Simulation summary

Formula	Space group	Theory	Result	expt.
KFeS2	C2/c	r2SCAN+rVV10	maximum magnetic moment on an individual atom 3.21 Bohr magnetons; saturation magnetization 0.00 T; energy of the lowest non-ferromagnetic order relative to the ferromagnetic state -547 meV per magnetic atom	ordered moment = 2.43 μB (powder, for Fe, neutron diffraction)
As4Fe6Ge2Na5	Cmm2	r2SCAN meta-GGA	maximum magnetic moment on an individual atom 2.93 Bohr magnetons; saturation magnetization 0.00 T; magnitude of the spin polarization at the Fermi level 0.0 %; energy of the lowest non-ferromagnetic order relative to the ferromagnetic state -254 meV per magnetic atom	-
B2GeTa5	I4/mcm	r2SCAN meta-GGA	bulk modulus B_0 249 GPa	-
Al4ScZr	P63mc	r2SCAN meta-GGA	calculated energy gap 0.00 eV	-
W2Ni3Si	R-3m	r2SCAN meta-GGA	crystal density 13.18 g/cm3; ΔE vs. competing phases -19 meV atom⁻¹; crystal binding energy relative to isolated atoms 6.07 eV atom⁻¹; electronic DOS g(E_F) 0.56 per eV per atom	-
FeSe6Ta2	Cmcm	r2SCAN+rVV10	V/N 21.1 Å³ per atom	-
B3H13Mg2	R32	r2SCAN, under hydrostatic pressure	hydrostatic bulk modulus 9 GPa	-
GeH2P	C2	r2SCAN meta-GGA	crystal density 2.35 g/cm3; ΔE vs. competing phases 79 meV atom⁻¹; crystal binding energy relative to isolated atoms 2.93 eV atom⁻¹	-